DFT results

Task: estimate the HSE06+D3(BJ) result for orthorhombic CuGeO3 (Pmma) (remark: not the ground state).
Answer: computed largest gap near E_F 3.392 eV, computed E_LUMO − E_HOMO 3.392 eV and maximum local spin moment 0.751 μB
Experiment gives CuGeO3 (Pmma) an optical gap of 3.5 eV (roughly, at an unstated temperature, from the absorption edge).

Q: What does AK13 give for zinc-site iron (Fe_Zn) in cubic zinc peroxide (with 6.25% iron) (remark: doubtful: the run may have ended in a false, metastable or unconverged electronic or spin state)?
A: The computed largest gap near E_F is 1.789 eV and the computed E_LUMO − E_HOMO is 0.000 eV.
Measurements on ZnO2 (Pa-3) find a band gap of 4.6 eV (nanostructure, optical absorption).

Task: estimate the r²SCAN result for a neutral interstitial fluorine atom (F_i) in FrRb2Ag3As2 (R-3m, #166) (supercell size: 32 atoms).
Answer: computed largest gap near E_F 1.017 eV and computed E_LUMO − E_HOMO 0.000 eV

Task: estimate the PBEsol result for lead-site gallium (Ga_Pb) (8-fold site) in PbZrO3 (lead zirconate) (Pbam, #55) (1/8 substitution) (remark: doubtful).
Answer: computed largest gap near E_F 0.944 eV

Q: What does HSE06 give for a neutral Na-on-Li antisite in Rb2NaLiTe2 (P-4m2) (24-atom cell)?
A: The computed largest gap near E_F is 2.917 eV and the computed E_LUMO − E_HOMO is 2.917 eV.

Task: estimate the HSE06 result for barium-site yttrium (Y_Ba) (22-fold site) in Ba3In2O6 (I4/mmm, #139) (1/9 substitution).
Answer: computed largest gap near E_F 1.744 eV and computed E_LUMO − E_HOMO 0.000 eV
Measurements on undoped Ba3In2O6 (tetragonal, I4/mmm) find a band gap of 2.8 eV (powder).

Q: What does MVS give for Ga7NP2As4 (P1, #1)?
A: The computed largest gap near E_F is 1.128 eV and the computed E_LUMO − E_HOMO is 1.128 eV.

Q: What does M06-SX give for zinc-site mercury (Hg_Zn) in ZnTe (zinc telluride) (P6_422, #181) (with 16.7% mercury)?
A: The computed largest gap near E_F is 1.368 eV and the computed E_LUMO − E_HOMO is 1.368 eV.
When undoped ZnTe (zincblende, F-43m) is measured, the band gap is 2.3 eV.

Q: What does r2SCAN+D3(BJ) give for zinc-site cadmium (Cd_Zn) in Zn2TiO4 (zinc orthotitanate) (Fd-3m, #227) (1/8 substitution)?
A: The computed largest gap near E_F is 3.787 eV and the computed E_LUMO − E_HOMO is 3.787 eV.
Measurements on undoped Zn2TiO4 (cubic inverse spinel, Fd-3m) find an optical gap of 3.44 eV (direct Tauc plot, phase assigned within multiphase powder, diffuse reflectance Tauc plot).

Q: What does HSE06+D3(BJ) give for a neutral native copper interstitial (Cu_i) in CuI2O6 (P2_1/m, #11) (supercell size: 36 atoms) (remark: doubtful: the run may have ended in a false, metastable or unconverged electronic or spin state)?
A: The computed largest gap near E_F is 1.440 eV, the computed E_LUMO − E_HOMO is 0.057 eV and the maximum local spin moment is 0.702 μB.

Q: What does rev-vdW-DF2 give for silicon-site tin (Sn_Si) in zinc metasilicate ilmenite (with 7.14% tin)?
A: The computed largest gap near E_F is 3.625 eV and the computed E_LUMO − E_HOMO is 3.625 eV.

Q: What does GW (G0W0@r2SCAN) give for oxygen-site sulfur (S_O) (site 2 of 2) in wurtzite-derived β-copper gallium oxide (1/16 substitution)?
A: The computed largest gap near E_F is 1.022 eV and the computed E_LUMO − E_HOMO is 1.022 eV.
As measured, undoped CuGaO2 (Pna21) has a band gap of 1.47 eV (powder, diffuse reflectance absorption edge).

Q: What does HSE06 give for vanadium-site nickel (Ni_V) in zircon-type lutetium orthovanadate (I4_1/amd, #141) (1/6 substitution) (remark: doubtful)?
A: The computed largest gap near E_F is 0.894 eV.
In experiments on undoped LuVO4 (I41/amd), the band gap is 3.76 eV (optical absorption).

Task: estimate the HSEsol result for a neutral vacant bromine site (Va_Br) (next to 3 V) in V2MnBr6 (C2/m, #12) (supercell size: 27 atoms) (remark: not the ground state).
Answer: computed largest gap near E_F 2.139 eV, computed E_LUMO − E_HOMO 2.139 eV, net spin magnetic moment per cell 34 μB and maximum local spin moment 4.665 μB

Q: What does r²SCAN give for fluorine-site oxygen (O_F) (next to 2 Ni and 1 Zn) in SrNi2ZnF8 (Cmmm, #65) (1/32 substitution) (remark: doubtful: two programs disagree under PBEsol)?
A: The computed largest gap near E_F is 1.702 eV and the computed E_LUMO − E_HOMO is 1.006 eV.

Task: estimate the RS-DDH result for oxygen-site sulfur (S_O) (site 1 of 3) in USeO5 (P2_1/m, #11) (1/20 substitution).
Answer: computed largest gap near E_F 3.860 eV and computed E_LUMO − E_HOMO 3.860 eV